| compound | space group | system | method | strong-absorption onset (α = 10 μm⁻¹) [eV] | spectral reflectance at 589 nm [%] | 589 nm refractive index | absorption index k at 589 nm | 193 nm refractive index | absorption index k at 193 nm | measured |
|---|---|---|---|---|---|---|---|---|---|---|
| LaBiIn₂O₆ | Pmn2₁, #31 | +1% biaxial strain in the (010) plane | DD-PBE0 | 4.589 | 15.75 | 2.316 | 0.000 | 2.558 | 1.274 | - |
| In₂CS | I4̄2d, #122 | +1.5% uniaxial strain along [110] | hybrid DFT (HSE06) | 3.063 | 21.74 | 2.736 | 0.164 | 2.214 | 2.107 | - |
| K2HgSiSSe3 | Cm | - | hybrid DFT (HSE06) | 2.897 | 17.81 | 2.460 | 0.003 | 2.117 | 1.047 | - |
| Rb2TlPO4 | Imm2 | on the lattice of K2TlPO4 | hybrid DFT (HSE06) | 5.520 | 7.429 | 1.749 | 0.000 | 2.041 | 0.478 | - |
| Zr₂PtS₆ | P3̄1m, #162 | +2% biaxial strain in the (0001) plane | DFT (LDA) | 1.494 | 37.96 | 3.122 | 1.771 | 1.922 | 1.650 | - |
| Ni2In-type calcium dihydride | P6₃/mmc, #194 | started as P63/mmc | r²SCAN+D3(BJ) | 2.949 | 16.36 | 2.358 | 0.000 | 1.354 | 1.839 | - |
| Pb₃MoO₆ | C2/m, #12 | -3% biaxial strain in the (001) plane, other dimensions held | hybrid DFT (HSE06) | 2.949 | 22.78 | 2.826 | 0.006 | 2.049 | 1.341 | - |
| caesium lead iodide (CsPbI₃) | Cmcm, #63 | +0.8% biaxial strain in the (001) plane | hybrid DFT (HSE06) | 3.334 | 15.43 | 2.294 | 0.000 | 1.449 | 0.523 | unstrained CsPbI3 (phase not stated): refractive index = 2.46 (at 435 nm) |
| Cs₅AuO₂Te | P4/mmm, #123 | -1.5% uniaxial strain along [001] | DFT (r2SCAN) | 2.708 | 12.96 | 2.125 | 0.022 | 1.470 | 0.940 | - |
| SnGeSe₄ | P4̄2c, #112 | - | DFT (r2SCAN) | 2.360 | 26.23 | 3.060 | 0.331 | 1.760 | 1.976 | - |
| AuGaSe₂ | P4₂/m, #84 | - | hybrid DFT (HSE06) | 4.072 | 14.35 | 2.219 | 0.000 | 2.371 | 1.441 | - |
| Ga₂Al₄P₅As | P3m1, #156 | -4.5% biaxial strain in the (0001) plane | DFT (PBEsol) | 3.001 | 31.58 | 3.566 | 0.035 | 1.340 | 2.848 | - |
| chalcopyrite-type zinc tin diphosphide | - | +2% biaxial strain in the (001) plane, other dimensions held | DFT (PBEsol) | 1.704 | 42.80 | 4.082 | 1.649 | 1.194 | 2.505 | - |
| MgCd2HgS4 | I-42m | - | MN15 | 3.946 | 14.07 | 2.201 | 0.000 | 2.348 | 0.658 | - |
| SrSbO₃ | C2/m, #12 | on the lattice of SrBiO3 | revM06 | 4.617 | 12.40 | 2.087 | 0.000 | 2.576 | 0.488 | - |
| AgH₄WNSe₄ | I4̄, #82 | - | r²SCAN+D3(BJ) | 1.733 | 30.83 | 2.836 | 1.298 | 1.848 | 1.252 | - |
| Mg4ZnHgAs4 | P3m1 | -4.5% uniaxial strain along [0001], other dimensions held | TPSS | 1.442 | 43.01 | 4.415 | 1.290 | 0.954 | 2.466 | - |
| germanium(IV) fluoride (GeF₄) | I4̄3m, #217 | - | mBJ | 10.38 | 1.144 | 1.240 | 0.000 | 1.276 | 0.000 | - |
| Rb₂TeO₂F₄ | I4/m, #87 | -2.25% uniaxial strain along [100], other dimensions held | evGW@r²SCAN | 9.432 | 2.967 | 1.416 | 0.000 | 1.476 | 0.000 | - |
| MgCdZnSe₃ | P6₃mc, #186 | at 6 GPa | DFT (r2SCAN) | 3.513 | 20.23 | 2.631 | 0.095 | 2.450 | 1.601 | - |
| Cd₂SeS | Pmc2₁, #26 | - | DFT (r2SCAN) | 3.048 | 20.06 | 2.594 | 0.251 | 2.430 | 1.405 | Cd2SeS (alloy, P63mc): refractive index = 2.35 (film, transmission) |
| potassium dititanate (K₂Ti₂O₅) | C2/m, #12 | - | hybrid DFT (HSE06) | 5.441 | 8.950 | 1.854 | 0.000 | 2.558 | 0.489 | - |
| hafnium germanate (HfGeO₄) | I4₁/a, #88 | +1.2% biaxial strain in the (110) plane | hybrid DFT (HSE06) | 6.461 | 11.04 | 1.995 | 0.000 | 2.594 | 0.119 | - |
| CsICl₆ | R3̄, #148 | - | mBJ | 2.956 | 14.34 | 2.219 | 0.000 | 0.315 | 0.000 | - |
| BaCaAl₄O₈ | Pm, #6 | -1.5% biaxial strain in the (100) plane | DFT (PBEsol) | 5.401 | 9.992 | 1.924 | 0.000 | 2.264 | 0.333 | - |
| AuBSe₂ | I4̄2d, #122 | - | DFT (r2SCAN) | 2.069 | 40.30 | 4.401 | 0.563 | 2.290 | 1.675 | - |
| Sr2FeAsO6 | I4/m | spins alternating (110) planes | DFT (PBEsol) | 1.789 | 35.99 | 3.174 | 1.553 | 2.120 | 0.220 | - |
| 8H-carborundum | P6₃mc, #186 | +5.4% shear strain between [11-20] and [1-100] | TM | 4.502 | 22.65 | 2.816 | 0.000 | 3.873 | 1.974 | unstrained SiC (moissanite, P63mc): refractive index = 2.69 (single crystal) |
| Ca₂MgSi₂Se₇ | P4̄2₁m, #113 | - | DFT (PBEsol) | 3.020 | 23.28 | 2.864 | 0.000 | 1.877 | 2.080 | - |
| CuAu-type copper indium disulfide | - | -0.8% biaxial strain in the (001) plane | rMS-RPBEl | 1.730 | 25.81 | 2.815 | 0.789 | 1.924 | 1.713 | unstrained CuInS2 (chalcopyrite, I-42d): refractive index = 2.6 |
| Sc4TeSe5 | C2 | - | HSE03 | 2.027 | 38.80 | 4.189 | 0.673 | 1.619 | 1.891 | - |
| Cs₄BiAsO₅ | Cm, #8 | - | mBJ | 3.684 | 8.173 | 1.801 | 0.000 | 1.895 | 0.481 | - |